{"compound": "PtNi4", "space_group": "I4/m", "system": "-4.5% uniaxial strain along [110]", "method": "r2SCAN", "remark": "without LO-TO splitting", "ω_max(Γ) [cm-1]": 277}
{"compound": "Ga3BN2P2", "space_group": "P-4m2", "method": "BEEF-vdW", "min. optical phonon freq. at Γ (imag. as negative) [cm-1]": 122.7}
{"compound": "monoclinic Zr₃TiNb₂N₆", "space_group": "C2/m, monoclinic", "method": "HSE06", "theoretical electronic band gap [eV]": 0.0}
{"compound": "trigonal Ti₃VC₂Si₂", "space_group": "P3m1, trigonal", "method": "r2SCAN+rVV10", "electronic density of states near the Fermi level (within about 0.2 eV) [states/eV per atom]": 0.531}
{"compound": "rhombohedral LuInS₂", "space_group": "R3m, rhombohedral", "system": "on the lattice of LuInSe2", "method": "PBEsol", "remark": "without LO-TO splitting", "ω_max(Γ) [cm-1]": 256}
{"compound": "Na3InP2", "space_group": "Ibam", "method": "r2SCAN+D4+SOC", "theoretical minimum direct energy gap [eV]": 1.361, "lab value": "Na3InP2 (P21/c): band gap 1.37 eV (powder, UV-Vis reflectance)"}
{"compound": "Ca2MgCdO4", "space_group": "Cmmm", "method": "r2SCAN", "V/N [Å³/atom]": 12}
{"compound": "Rh3PtGa2", "space_group": "P-3m1", "system": "on the lattice of Rh3NiGa2", "method": "MN15-L", "electronic density of states near the Fermi level (within about 0.2 eV) [states/eV per atom]": 0.462}
{"compound": "orthorhombic Hg₂TiSe₂S₂", "space_group": "Fmm2, orthorhombic", "method": "HISS", "remark": "doubtful", "electron effective mass m* [m0]": 0.43}
{"compound": "rhombohedral PbSnSSe", "space_group": "R3m, rhombohedral", "system": "at 4.5 GPa", "method": "PBEsol", "V/N [Å³/atom]": 24}
{"compound": "tetragonal Rb₂Cd₂H₄ClF", "space_group": "I4/mmm, tetragonal", "method": "r2SCAN+SOC", "electronic density of states near the Fermi level (within about 0.2 eV) [states/eV per atom]": 0.055}
{"compound": "orthorhombic In₄AlP₄Sb", "space_group": "Imm2, orthorhombic", "system": "+1.5% uniaxial strain along [010]", "method": "LDA", "strain energy per atom [meV per atom]": 1.564, "stress along the uniaxial loading direction (positive for tension) [GPa]": 1.311}
{"compound": "Ga7PAs6", "space_group": "I-4m2", "method": "HSE06", "theoretical minimum direct energy gap [eV]": 1.455, "harmonic mean of the directional hole effective masses [m0]": 0.147}
{"compound": "hexagonal Ta₃Nb₂CN₄", "space_group": "P6̄m2, hexagonal", "method": "r2SCAN", "electron-phonon resistivity at 300 K [micro-ohm cm]": 22}
{"compound": "NbCo4Al", "space_group": "F-43m", "method": "LDA", "V/N [Å³/atom]": 11}
{"compound": "orthorhombic Nb₄C₃N", "space_group": "Fmm2, orthorhombic", "method": "MACE-MPA-0 (machine-learned potential)", "compression modulus [GPa]": 316}
{"compound": "orthorhombic CsRbLi₄P₂", "space_group": "Pmm2, orthorhombic", "method": "PET-MAD-S 1.6+D3(BJ) (machine-learned potential)", "Debye characteristic temperature from elastic data [K]": 271.4}
{"compound": "CsSrAlI6", "space_group": "P312", "method": "HSE06", "theoretical electronic band gap [eV]": 3.3}
{"compound": "YAlWO6", "space_group": "P312", "method": "PET-MAD-S 1.6 (machine-learned potential)", "polycrystalline shear modulus in the Voigt-Reuss-Hill approximation [GPa]": 82.29, "Hill Young's modulus EH [GPa]": 211.9, "second-order elastic constant C11 [GPa]": 326.4, "second-order elastic constant C12 [GPa]": 131.8, "second-order elastic constant C13 [GPa]": 106.5, "second-order elastic constant C33 [GPa]": 204.4}
{"compound": "tetragonal W₈AlC₃", "space_group": "P422, tetragonal", "method": "PBEsol", "electronic density of states near the Fermi level (within about 0.4 eV) [states/eV per atom]": 0.509, "polycrystalline shear modulus in the Voigt-Reuss-Hill approximation [GPa]": 103.7, "Hill Young's modulus EH [GPa]": 280.5, "ω_max(Γ) of the simulation cell [cm-1]": 662.2, "isotropic Poisson ratio (VRH)": 0.352, "polycrystalline longitudinal elastic wave velocity vl [km s⁻¹]": 5.185}
{"compound": "rhombohedral NiPtF₆", "space_group": "R3̄, rhombohedral", "method": "HSEsol", "ω_max(Γ) of the simulation cell [cm-1]": 655.9, "largest atomic spin magnetic moment [Bohr magnetons]": 1.787}
{"compound": "hexagonal CsIrSe₂", "space_group": "P6₃/mmc, hexagonal", "method": "optB88-vdW", "harmonic mean of the directional hole effective masses [m0]": 0.785, "polycrystalline shear modulus in the Voigt-Reuss-Hill approximation [GPa]": 31.57, "Hill Young's modulus EH [GPa]": 80.31, "second-order elastic constant C11 [GPa]": 118.2, "second-order elastic constant C12 [GPa]": 45.90}
{"compound": "Ta3Nb3Cd3Ag", "space_group": "Amm2", "method": "HSE06", "electronic density of states near the Fermi level (within about 0.4 eV) [states/eV per atom]": 0.432, "mixing energy relative to Ta₆Cd₃Ag and Nb₆Cd₃Ag in the Amm2 structure [meV per atom]": 2.024}
{"compound": "orthorhombic ordered SrS₀.₂₅Se₀.₇₅", "space_group": "Pmmm, orthorhombic", "system": "on the lattice of Ba4SSe3", "method": "TASK", "theoretical minimum direct energy gap [eV]": 4.193}
{"compound": "CaMnCr4Se8", "space_group": "F-43m", "system": "-1% uniaxial strain along [111]", "method": "PBEsol", "net spin moment [μB per atom]": 1.2}
{"compound": "trigonal ZrSnSe₃Te", "space_group": "P3m1, trigonal", "method": "HSE06", "electronic density of states near the Fermi level (within about 0.2 eV) [states/eV per atom]": 0.119}
{"compound": "tetragonal TiGaAl₂", "space_group": "I4/mmm, tetragonal", "system": "on the lattice of ZrGaAl2", "method": "r2SCAN", "electron-phonon resistivity at 300 K [micro-ohm cm]": 14}
{"compound": "hexagonal TaCu₂", "space_group": "P6₃/mmc, hexagonal", "method": "HISS+SOC", "theoretical electronic band gap [eV]": 0.0}
{"compound": "trigonal ZrTiGeS₆", "space_group": "P3m1, trigonal", "method": "rVV10", "V/N [Å³/atom]": 21}
{"compound": "monoclinic In₂Ga₂AsP₂Sb", "space_group": "P2, monoclinic", "system": "at 1.5 GPa", "method": "PBEsol", "remark": "without LO-TO splitting", "ω_max(Γ) [cm-1]": 322}
{"compound": "tetragonal HfIrAg₂", "space_group": "P4/mmm, tetragonal", "method": "vdW-DF3-opt2", "electronic density of states near the Fermi level (within about 0.2 eV) [states/eV per atom]": 0.771, "mean Fermi velocity ⟨vF⟩ [10⁵ m/s]": 3.542}
{"compound": "HfZr2PbO8", "space_group": "I-42m", "system": "at 2.5 GPa", "method": "SevenNet-l3i5 (machine-learned potential)", "V/N [Å³/atom]": 12}